* tin zinc oxide SnZnO2 in R-3m, rhombohedral: LDA atomic volume 12.2 A^3/atom
* cobalt nickel boride CoNi3B2 in Fmm2, orthorhombic, +0.75% (001) biaxial strain: PBE atomic volume 8.8 A^3/atom
* ordered Sn0.2Ge0.1Si0.7 in R3m, rhombohedral, -3% (0001) biaxial strain: GFN1-xTB (tight binding) atomic volume 23.2 A^3/atom
* MoWTeSe3 in P1, triclinic, -1% strain applied along the [001] axis: r²SCAN+rVV10 atomic volume 21.8 A^3/atom
* strontium vanadium oxide Sr3V2O6 in C2/m, monoclinic: PBE+U atomic volume 14.6 A^3/atom
* intermetallic Mo2Co in Fm-3m, cubic: SCAN atomic volume 15.3 A^3/atom
* ZrHfGe2O8 in Pmm2, orthorhombic: PET-MAD-S 1.6+D3(BJ) (machine-learned potential) atomic volume 10.5 A^3/atom
* Ge2SbAsTe5 in P3m1: rev-vdW-DF2 atomic volume 28.8 A^3/atom
* silver cadmium aluminum telluride AgCd2AlTe4 in Pm, monoclinic: r²SCAN atomic volume 33.1 A^3/atom
* scandium indium gallium nitride ScIn2GaN4 in P3m1, trigonal: LDA atomic volume 13.9 A^3/atom
* NaCl-type lanthanum antimonide: r²SCAN atomic volume 35.3 A^3/atom [measured: volume = 33.93 Å³/atom (diffraction)]
* NaAgGa8 in C2/m: PBEsol (remark: doubtful) atomic volume 19.2 A^3/atom